Computed values

## hexagonal NiS
r2SCAN, at 300 K with vibrations results
mean atomic volume: 14.2 Å³ per atom
experiment: volume = 13.71 Å³/atom (300 K, diffraction)

## GaY in Cmcm, #63
MS2 results
mean atomic volume: 23.6 Å³ per atom
experiment: volume = 23.79 Å³/atom (diffraction)

## GdFeO3-type O3TiY
revTPSS results
mean atomic volume: 11.5 Å³ per atom
experiment: volume = 11.55 Å³/atom (293 K, diffraction)

## Au2Er in I4/mmm, #139
SCAN results
mean atomic volume: 19.7 Å³ per atom
experiment: volume = 19.94 Å³/atom (diffraction)

## body-centered orthorhombic BeH2
RPBE results
mean atomic volume: 8.6 Å³ per atom
experiment: volume = 8.09 Å³/atom (diffraction)

## BaIn2La2Se7 in Pbam, #55
vdW-DF2 results
mean atomic volume: 30.9 Å³ per atom

## KAg2SbS3 in P-1
DFT-r2SCAN results
mean atomic volume: 25.1 Å³ per atom
experiment: volume = 24.70 Å³/atom (293 K, diffraction)

## Heusler InNi2Ti
revPBE+D3 results
mean atomic volume: 13.6 Å³ per atom